Calculated properties

- Cs2SrHgCl6 [Fm-3m]: PBEsol+D3 calculated minimum direct band gap 2.822 eV
- GeSi2C3 [No. 8], +1% equibiaxial strain in (001): vdW-DF2 calculated minimum direct band gap 2.083 eV
- Ag2KCs3P2 [No. 6]: DFT-PBEsol enthalpy of formation -0.32 eV/atom
- GaNiF6 [No. 148]: DFT-r2SCAN enthalpy of formation -2.38 eV/atom
- AuLiH2 [No. 166], under uniaxial strain of +3% in the [0001] direction: DFT-PBEsol average volume per atom 10.2 Å^3/atom
- MgLa2SiO6 [I4/m], +2.4% biaxial strain in the (001) plane: PBEsol+D3(BJ) strain energy per atom 14.74 meV per atom, average in-plane stress (σxx + σyy)/2 (tensile > 0) 8.733 GPa
- SnPt2ZnSr [No. 119]: GAM DOS near EF (about ±0.2 eV) 0.426 states/eV per atom
- LuScO3 [No. 187]: r2SCAN+D3(BJ) average volume per atom 15.8 Å^3/atom
- In2SbSe [No. 123]: DFT-PBEsol (remark: without LO-TO splitting) highest-frequency Γ mode without LO–TO splitting 167 cm^-1
- RuCu7 [Fm-3m]: DFT-r2SCAN total EPC strength λ 0.199, mean free path of electrons at 300 K 9.478 nm
- AlCuAgSc [No. 216]: PET-MAD-S 1.6 (machine-learned potential) average volume per atom 16.3 Å^3/atom
- InScS2 [No. 194]: MACE-MPA-0 (machine-learned potential) compression modulus 37 GPa
- Cd2Ge2As3P [No. 5]: PET-MAD-S 1.6 (machine-learned potential) compression modulus 64 GPa
- monoclinic GaTe [C2/m]: DFT (LDA) calculated minimum direct band gap 0.874 eV [lab value: band gap = 1.65 eV (room-temperature photoluminescence peak)]
- Cr2WTi [No. 225]: DFT-r2SCAN (remark: without LO-TO splitting) highest-frequency Γ mode without LO–TO splitting 315 cm^-1
- Ni2LaP2 [No. 139], under an applied pressure of 6 GPa: DFT-HSE06 lowest optical-branch frequency at the BZ center (negative for an imaginary mode) 124.5 cm^-1
- SrGeSb2O8 [No. 12]: DFT-PBEsol calculated VBM–CBM gap 1.66 eV
- Cd4YSr [No. 119]: DFT (LDA) average volume per atom 26.2 Å^3/atom
- PbTl2HgBr4 [No. 12]: HISS+SOC calculated minimum direct band gap 2.909 eV
- Y4PSb3 [No. 65], in the unit cell of Sc4PSb3: DFT-r2SCAN DOS near EF (about ±0.2 eV) 0.119 states/eV per atom
- beta-MoB [No. 63], +1% equibiaxial strain in (010): DFT-r2SCAN a-axis lattice constant 3.178 angstrom, lattice parameter b 8.431 angstrom, unit-cell edge length c 3.113 angstrom, mass density 8.502 g/cc, average nearest-neighbor distance 2.096 angstrom, minimum distance from B to its nearest neighbors 1.859 angstrom [lab value: MoB (Cmcm): a = 3.142, b = 8.496, c = 3.072 Å (on the paper's own axes); unstrained MoB (β, orthorhombic, Cmcm): density = 8.5 g/cm³]
- AlZr2N3 [No. 71]: r2SCAN-L DOS near EF (about ±0.2 eV) 0.258 states/eV per atom
- RbN3 [I4/mcm], on the lattice of KN3: DFT-PBEsol lowest optical-branch frequency at the BZ center (negative for an imaginary mode) 66.12 cm^-1, ε∞ (isotropic average) 2.808, direction-averaged n(0) 1.676, extraordinary minus ordinary refractive index -0.231
- Al2PtBa [No. 160]: DFT-r2SCAN DOS near EF (about ±0.2 eV) 0.686 states/eV per atom, ⟨vF⟩ 3.597 10⁵ m/s, ħω_p (directional average) 3.795 eV, bare in-plane plasma frequency ωp,ab 4.124 eV, Drude plasma energy ħω_p along the c axis 3.032 eV, mean ρ0 × λ over crystal directions 18.73 10⁻¹⁶ Ω m²